DFT results

* Ca2Pt7CuP3 (calcium platinum copper phosphide) (I-4m2), neutral vacant Ca site (VCa), supercell of 26 atoms: r2SCAN mean outward shift of the defect site's first shell of neighbours -0.016 Å, largest shift of a host atom 0.227 Å
* La2PtSe (lanthanum platinum selenide) (R-3m), Cl-on-Se substitution (ClSe), substituted fraction x = 1/7: LDA (remark: doubtful: it includes the strain energy of another functional's geometry) substitution energy -0.1 eV
* As2 Ga1 In4 Sb3(100) surface (Imm2), 8.9 Å thick film: HISS ionization potential 5.2 eV
* MnFe4Al3 (P4/mmm): PBEsol (remark: doubtful) density of states within about 0.2 eV of the Fermi level 1.047 states/eV per atom, spin polarisation near the Fermi level -6.68 %
* LaSc5Al4 intermetallic (P4/mmm), Y-on-La substitution (YLa), substituted fraction x = 1/4: HSE06 substitution energy 0.0 eV
* Al3 As1 N1 Sb1 (Cm), neutral vacant Al site (VAl) (site 1 of 6), supercell size: 36 atoms, reference: pure elements: r2SCAN (remark: doubtful: it includes the strain energy of another functional's geometry) defect formation energy 1.4 eV
* Fe3Pt2Ni5 intermetallic (P4/mmm), (110) face, 7.3 Å thick film: SevenNet-0 (machine-learned potential) surface energy 1.8 J/m²
* IrPt2B2 (iridium platinum boride) (C2/m), (100) face, 12.1 Å thick film: vdW-DF work function 4.9 eV
* Ag9Cu intermetallic (P4/m), (110) face, 18.0 Å thick film: r²SCAN+D3(BJ)-ATM+SOC (remark: doubtful) density of states within about 0.2 eV of the Fermi level 0.268 states/eV per atom
* Mo3 N1 S5 Se6 Ta3, 2D form, two solute atoms far from each other: HSE06 density of states within about 0.4 eV of the Fermi level 0.294 states/eV per atom
* rhombohedral LaFeO3: MS-PBEl volume 12 Å³ per atom [measured: LaFeO3 (Pnma): volume = 12.10 Å³/atom (50 K, diffraction)]
* β-GaS, Te-on-S substitution (TeS), substituted fraction x = 1/16: LDA (remark: doubtful: it includes the strain energy of another functional's geometry) substitution energy 1.1 eV
* Pt4Pd5Ge4 (platinum palladium germanide) (I4/m), (101) face, 3.7 Å thick film: r2SCAN density of states within about 0.2 eV of the Fermi level 0.531 states/eV per atom
* Ti2Fe3Pt4 intermetallic (C2/m), (001) face, 23.0 Å thick film: r2SCAN (remark: doubtful) work function 4.2 eV
* MgScHfFe intermetallic (P4mm), (110) face, 8.6 Å thick film: r²SCAN+rVV10 density of states within about 0.2 eV of the Fermi level 0.675 states/eV per atom
* Mn5ZnGa2 intermetallic (I4/mmm): r²SCAN+SOC calculated band gap 0.0 eV
* Pt3 S4 Se1 Te1, 2D form: r²SCAN+rVV10 (remark: doubtful) electron affinity 4.0 eV
* Al2Se3 (aluminum selenide) (I4_1md), Zn-on-Al substitution (ZnAl), substituted fraction x = 1/16: HSE06 calculated widest gap near the Fermi level 3.221 eV, calculated gap between filled and empty levels 0.000 eV [measured: undoped Al2Se3 (wurtzite, P63mc): band gap = 3.1 eV (298 K)]
* D019 Fe3Ga(10-10) surface, 13.2 Å thick film: HSEsol (remark: doubtful: it includes the strain energy of another functional's geometry) surface energy 1.8 J/m²
* Al4 N3 P1 (Pm), As-on-P substitution (AsP), substituted fraction x = 1/4: HSE06 calculated widest gap near the Fermi level 1.194 eV, calculated gap between filled and empty levels 1.194 eV
* Ba2NiO4 (barium nickel oxide) (I4/mmm), (001) face, 12.9 Å thick film: HSE06 (remark: doubtful: it includes the strain energy of another functional's geometry) surface energy 0.3 J/m²
* NbWMo2Si8 (niobium tungsten molybdenum silicide) (I4/mmm), neutral vacant Si site (VSi) (next to 1 Mo, 2 Nb, 5 Si and 2 W), supercell of 24 atoms: HSE06 density of states within about 0.4 eV of the Fermi level 0.299 states/eV per atom
* O4 Sb1 Ta1 (Pnna), N-on-O substitution (NO) (2-fold site), 6.25% N-doped: SOGGA net spin moment of the cell 1.002 μB, largest spin moment on one atom 0.484 μB
* V3Cr3Ge2 (vanadium chromium germanide) (R32): PBEsol lattice constant a 6.512 Å, lattice constant c 7.986 Å, density 7.713 g/cm³, mean distance to the nearest neighbour 2.370 Å, shortest distance between two atoms 2.303 Å
* SrAgO2 (strontium silver oxide) (C2/m): r2SCAN lattice constant a 7.234 Å, lattice constant b 9.502 Å, lattice constant c 3.587 Å
* Zr2Pt3NiSi4 (zirconium platinum nickel silicide) (P-4m2), neutral vacant Si site (VSi) (site 2 of 3), supercell size: 40 atoms, reference: pure elements: r2SCAN defect formation energy 1.8 eV
* beta-BiFeO3 (Pnma), (100) surface, 5.5 Å film: PBEsol+DMFT (remark: not the ground state) largest lasting moment of a d shell in the paramagnet 4.689 μB, largest instantaneous moment of a d shell 4.718 μB
* Fe3As (P63/mmc), (10-10) surface, 4.3 Å film: optB86b-vdW density of states within about 0.2 eV of the Fermi level 0.906 states/eV per atom, spin polarisation near the Fermi level -22.72 %, largest spin moment on one atom 2.497 μB
* BaTiS4 (barium titanium sulfide) (C2/c), (001) face, 11.1 Å thick film: r2SCAN electron affinity 3.9 eV
* Ta4Mo3 intermetallic (C2/m), (100) face, 5.1 Å thick film: r2SCAN mean distance to the nearest neighbour 2.656 Å, distance between the film's outermost nuclei 3.880 Å, shortest distance between two atoms 2.610 Å
* orthorhombic YFeO3 (Pnma), (100) surface, 8.3 Å film: PBEsol work function 4.4 eV
* C1 Hf1 N1 Ta1 (P3m1), O-on-C substitution (OC), substituted fraction x = 1/9: r2SCAN substitution energy -2.4 eV